First-principles data

According to PBEsol, monoclinic WMo2 [C2/m] has a N(E) within ~0.2 eV of EF of 0.543 states/eV per atom.

At the PET-OMat-S (machine-learned potential) level, trigonal Hf3Ti3Al6C10 [P-3m1] shows a B0 of 196 GPa.

According to PBEsol, monoclinic HCrO2 [Pm] (uniaxial [001] strain of +1.2%) has a cell length a of 4.786 Å, a b-axis length of 2.975 Å, a unit cell dimension c of 5.001 Å, a ρ of 4.234 g/cm^3, an average nearest-neighbor distance of 1.381 Å and a shortest center-to-vertex distance in the Cr coordination polyhedron of 1.968 Å. As measured, unstrained HCrO2 (bracewellite, Pnma) has a density of 4.47 g/cm³ (single crystal).

At the PET-OMat-S (machine-learned potential) level, In2YAl3N6 [Cm] (-0.5% biaxial strain in the (001) plane) shows a volume of 13 A^3/atom.

According to PBEsol, zincochromite (ZnCr2O4) (-1.2% isotropic strain within the (001) plane) (remark: not the ground state; without LO-TO splitting) has a top zone-centre optical mode of 670 cm-1. Measurements on unstrained ZnCr2O4 (cubic normal spinel, Fd-3m) find a highest zone-centre phonon of 684 cm⁻¹ (powder, 300 K, Raman).

According to PBE, orthorhombic ordered NiGe0.5Si0.5 [Pmc21] (+3% isotropic strain within the (001) plane) has a DOS at the Fermi level of 0.326 states/eV per atom.

At the LDA level, trigonal Mg2ZnO3 [P-3m1] (+1.2% isotropic strain within the (0001) plane) shows a lowest zone-center optical phonon frequency (negative if imaginary) of 144.4 cm-1, an average ε∞ of 3.657, a mean long-wavelength refractive index of 1.912 and a double refraction (ne − no) of -0.031.

According to PET-OMat-S (machine-learned potential), monoclinic ScGaAl6N8 [C2/m] (-1.5% isotropic strain within the (100) plane) has a volume of 9 A^3/atom.

According to PET-OMat-S (machine-learned potential), Sc5In2N7 [C2/m] (-2.25% biaxial strain in the (001) plane, other dimensions held) has a strain-induced change in total energy of 18.33 meV per atom and an average of the two in-plane principal stresses (tension taken as positive) of -11.47 GPa.

According to PET-MAD-S 1.6 (machine-learned potential), cubic Cs2CdPbCl6 [Fm-3m] has an E_form of -1.8 eV/atom.

At the PBE level, monoclinic H2PbNi2As2O10 [C2/m] (remark: not the ground state) shows a ρ of 5.370 g/cm^3, an average nearest-neighbor distance of 1.624 Å, a cell length a of 9.299 Å, a b-axis length of 6.184 Å, a unit cell dimension c of 7.711 Å and a β (conventional cell) of 117.4 deg.

According to PBEsol, baddeleyite-type TiO2 [P21/c] has an avg. NN distance at the Ti site (7 neighbors) of 2.016 Å.